* Al4Si(0 0 1) (No. 87), 14.1 Å thick film: r²SCAN WF 4.28 eV
* RuCoAl2 (No. 25): r2SCAN+SOC mean density of states in a window of roughly ±0.4 eV centred on EF 0.539 states/eV per atom
* Hg4Zn5CdS6Te4 (No. 8): r2SCAN+SOC (remark: doubtful: it includes the strain energy of another functional's geometry) mixing energy relative to Hg2Cd3S3Te2 and Hg2Zn3S3Te2 in the R3m structure -2.229 meV per atom
* cerium dioxide, (111) surface slab, thickness ~9 Å, Se replacing the outermost O atoms: GGA-PBEsol electron affinity 6.25 eV
* GaAl4N5 (Immm): GGA-PBEsol electron effective mass 0.52 m0
* silicon dioxide (No. 182), Re-for-Si substitution (ReSi), on 1 of 12 sublattice sites: r²SCAN (remark: doubtful) largest local magnetic moment (spin contribution) 0.493 Bohr magnetons
* Sc5Ag4Al (No. 123), neutral Al vacancy (VAl), 40-atom cell, μi = μi(pure element): GGA-PBEsol E_form 1.79 eV
* MgMoPt6 (No. 123), neutral Mg-on-Pt antisite defect (MgPt) (next to 4 Mo and 8 Pt), 32-atom simulation cell: TASK mean density of states in a window of roughly ±0.4 eV centred on EF 0.550 states/eV per atom
* TiTa2Ru4Al(11-20) (No. 166), 10.9 Å thick film: WC (remark: doubtful: it includes the strain energy of another functional's geometry) E_surf 2.78 J/m2
* gamma-silicon nitride (No. 227): DFT-LDA theoretical band gap 3.29 eV; vs experimental value: band gap 5.05 eV
* MnPd3Ga2(1 1 0) (No. 123), 6.6 Å thick film: PBEsol+DMFT highest long-lived on-site d-electron moment in the paramagnetic (PM) phase 4.181 Bohr magnetons, largest instantaneous d-shell magnetic moment 4.240 Bohr magnetons
* TaNb3Ru2 (No. 38): DFT-LDA volume 15.9 A^3/atom
* Ti2CuAl3(10-10) (No. 194), 4.4 Å thick film: r²SCAN mean NN distance 2.574 angstrom, distance between the top and bottom atomic planes of the slab 3.162 angstrom, shortest interatomic contact 2.516 angstrom
* La2YSc(11-20) (No. 160), 3.5 Å thick film: BLYP (remark: doubtful: it includes the strain energy of another functional's geometry) E_surf 0.86 J/m2
* MgCd4Se2Te3(0 1 0) (No. 8), 4.5 Å thick film: HSE ionisation energy 6.17 eV
* NbWMo2Si2Ge6 (No. 44): WC (remark: doubtful: it includes the strain energy of another functional's geometry) formation enthalpy -0.23 eV atom⁻¹
* delta′-Ti2N (I41/amd), Sb substituting for Ti, 1 in 20: mBEEF (remark: doubtful: it includes the strain energy of another functional's geometry) ΔE_sub 4.21 eV
* In4N3P (Pm), As substituting for N (site 2 of 3), 1 in 12: r²SCAN cell length a 6.116 angstrom, cell parameter along the b axis 3.733 angstrom, c-axis length 6.485 angstrom, average distance from the dopant site to its 4 nearest neighbors 2.538 angstrom, ΔV/V (per-atom volumes) 3.999 %
* SnHgS2 (P-3m1): rev-vdW-DF2 G_VRH 13.90 GPa, E_VRH 35.16 GPa, single-crystal elastic constant C11 77.33 GPa, single-crystal elastic constant C12 22.34 GPa, single-crystal elastic constant C13 8.92 GPa, single-crystal elastic constant C33 25.79 GPa
* LaAgOSe (P4/nmm), (100) surface, 4.1 Å film: HISS electron affinity 2.91 eV
* Zr5Sn3P (P63/mcm), As substituting for P, 1 in 4: r²SCAN ΔE_sub 0.61 eV
* Zr2Hf4SeS (No. 38): HSE volume 19.6 A^3/atom
* Al3PAs2(1 1 0) (No. 36), 11.9 Å thick film: HSE12 ionisation energy 6.16 eV
* Ra2SrPo3(10-10) (No. 164), 13.1 Å thick film: TM (remark: doubtful: the cell's symmetry or starting geometry may have kept it from a lower structure) electron affinity 3.09 eV